compound & symmetry & system & measured & functional & remark & result \\
\hline
monoclinic AsEuRbS₃ & P2₁/c & - & band gap = 2.0 eV & HSE06 & - & calculated widest gap near the Fermi level 2.327 eV; calculated gap between filled and empty levels 2.327 eV; largest spin moment on one atom 6.941 μB \\
orthorhombic Ca₃GeS₄ & Pmm2 & - & - & B3PW91 & - & calculated widest gap near the Fermi level 2.073 eV; calculated gap between filled and empty levels 2.073 eV \\
monoclinic Mo₂O₉Zn₃ & P2₁/m & Cd_Mo defect (site 2 of 2), site fraction 1/4 & - & PBE0-1/3 & doubtful & calculated widest gap near the Fermi level 3.155 eV \\
orthorhombic silicon(II) chloride & Pnma & - & - & rMGGAC & - & calculated widest gap near the Fermi level 2.269 eV; calculated gap between filled and empty levels 2.269 eV \\
NbSeBr3 & P2/c & neutral Br vacancy (site 3 of 3), 40-atom cell & - & HSE06+SOC & doubtful & calculated widest gap near the Fermi level 1.378 eV \\
In2Al5Sb7 & Imm2 & Sn substituting for Sb (site 1 of 4), 1 in 14 & - & HSE06 & doubtful: the cell isn't fully relaxed & calculated widest gap near the Fermi level 0.778 eV; calculated gap between filled and empty levels 0.000 eV \\
Cd8S7Se & R3m & neutral S interstitial, 48-atom cell & - & MS0 & - & calculated widest gap near the Fermi level 0.558 eV; calculated gap between filled and empty levels 0.558 eV \\
monoclinic B₂CuO₅Ra & C2 & Cr_Cu defect, site fraction 1/6 & - & PBE0 & doubtful & calculated widest gap near the Fermi level 3.273 eV \\